DFT results

Q: What does HSE06 give for ordered Mg0.25Cd0.75Te0.25S0.75 (Cm)?
A: The average volume per atom is 27.0 Å^3/atom.

Task: estimate the vdW-DF3-opt1 result for PbMgSnHgTe4 (P2/m).
Answer: average volume per atom 29.8 Å^3/atom

Task: estimate the MACE-MPA-0+D3(BJ) (machine-learned potential) result for Sr3LaY3O9 (R3).
Answer: average volume per atom 16.8 Å^3/atom

Q: What does PET-OMAD-S (machine-learned potential) give for ordered Ga0.75Al0.25As0.5Sb0.5 (Pmm2)?
A: The average volume per atom is 25.6 Å^3/atom.

In the lab, CoSi2 (Fm-3m) shows a volume of 12.87 Å³/atom (diffraction).
Q: What does HSEsol give for CoSi2 (I4/mcm)?
A: The average volume per atom is 11.5 Å^3/atom.

Q: What does LDA give for Ti2PtSi2 (Immm)?
A: The average volume per atom is 14.5 Å^3/atom.

Task: estimate the r2SCAN result for MgPt6Sn (P4/mmm).
Answer: average volume per atom 15.7 Å^3/atom

Q: What does r2SCAN+D4 give for In3GaAs2Bi2 (Pmm2)?
A: The average volume per atom is 31.3 Å^3/atom.

Task: estimate the rev-vdW-DF2 result for LuB6 (Pm-3m).
Answer: average volume per atom 9.6 Å^3/atom

Task: estimate the r2SCAN+rVV10 result for Sb2AsBi9 (P1).
Answer: average volume per atom 33.8 Å^3/atom

In the lab, unstrained Ga2S3 (Cc) shows a volume of 21.34 Å³/atom (294 K, diffraction).
Task: estimate the r2SCAN result for alpha′-Ga2S3 (Cc) (under biaxial strain of +1.2% in the (001) plane).
Answer: average volume per atom 22.4 Å^3/atom

Experiment gives KLuS2 (R-3m) a volume of 24.61 Å³/atom (301 K, diffraction).
Task: estimate the WC result for KLuS2 (R-3m).
Answer: average volume per atom 24.1 Å^3/atom

Task: estimate the PET-MAD-S 1.6 (machine-learned potential) result for Au2Zn3 (R-3m).
Answer: average volume per atom 15.4 Å^3/atom

Q: What does HSE12s give for YFe2P2 (I4/mmm)?
A: The average volume per atom is 13.3 Å^3/atom.

In the lab, In4Te3 (Pnnm) shows a volume of 31.62 Å³/atom (diffraction).
Task: estimate the PET-OMAD-S (machine-learned potential) result for In4Te3 (R-3m).
Answer: average volume per atom 29.2 Å^3/atom

Q: What does SG4 give for B20 CoSi (P213)?
A: The average volume per atom is 10.5 Å^3/atom.

Q: What does PET-MAD-S 1.6 (machine-learned potential) give for ordered Ge0.5Si3.5C (R3m) (under biaxial strain of -2% in the (0001) plane)?
A: The average volume per atom is 15.8 Å^3/atom.

Q: What does r2SCAN give for TaGeSb (P4/nmm)?
A: The average volume per atom is 19.1 Å^3/atom.

Task: estimate the LDA result for Nb5Mo (Cmmm).
Answer: average volume per atom 16.7 Å^3/atom

Task: estimate the GFN1-xTB (tight binding) result for ordered Sn0.25Si0.25Ge0.5 (P3m1) (external pressure of 6 GPa).
Answer: average volume per atom 23.7 Å^3/atom

Q: What does PBEsol give for Ba2AgAuSb2 (Pc) (uniaxial strain ε = -0.5% along [100])?
A: The average volume per atom is 30.3 Å^3/atom.

Task: estimate the OFR2 result for CaNbP (P4/nmm).
Answer: average volume per atom 19.8 Å^3/atom

Task: estimate the PBEsol result for ordered Mg0.2Hg0.8Se0.2Te0.8 (Imm2) (external pressure of 2 GPa).
Answer: average volume per atom 31.5 Å^3/atom

Task: estimate the PBEsol result for V3C (Cmcm).
Answer: average volume per atom 10.5 Å^3/atom

Task: estimate the optB88-vdW result for In4NSbPAs (Cm).
Answer: average volume per atom 26.6 Å^3/atom

When NbC (Fm-3m) is measured, the volume is 11.16 Å³/atom (diffraction).
Task: estimate the OFR2 result for NbC (Amm2).
Answer: average volume per atom 11.5 Å^3/atom

Task: estimate the HSE06 result for NiCu4 (I4/m).
Answer: average volume per atom 11.6 Å^3/atom

Task: estimate the mBEEF result for RbLiZnSe2 (I-4m2).
Answer: average volume per atom 25.0 Å^3/atom

Task: estimate the PET-OMat-S (machine-learned potential) result for AlIrZn2 (I-4m2).
Answer: average volume per atom 14.2 Å^3/atom

Q: What does PBEsol give for TaMoIr2 (Cmmm)?
A: The average volume per atom is 15.1 Å^3/atom.

Q: What does HISS give for ordered Al0.5In0.5O (I4mm)?
A: The average volume per atom is 14.8 Å^3/atom.

Q: What does PBEsol give for Rb3TeF (Pm-3m)?
A: The average volume per atom is 32.7 Å^3/atom.